DFT results

| compound | symmetry | system | measured | functional | remark | result |
|---|---|---|---|---|---|---|
| trigonal S (sulfur) | P3₁21 | - | S (Fddd): highest zone-centre phonon 476.8 cm⁻¹ (vibrational spectroscopy below 20 K) | GGA-PBEsol | without LO-TO splitting | highest zone-center phonon 473 cm-1 |
| orthorhombic C₃H₅N₃O₈ | Cmc2₁ | under 8 GPa pressure | - | HISS | - | calculated band gap 6.31 eV |
| orthorhombic Ge₅Si₄C | Imm2 | - | - | GGA-PBEsol | - | density of states within about 0.2 eV of the Fermi level 0.126 states/eV per atom |
| Nb6NiCu | Pm-3 | - | - | GGA-PBEsol | without LO-TO splitting | highest zone-center phonon 258 cm-1 |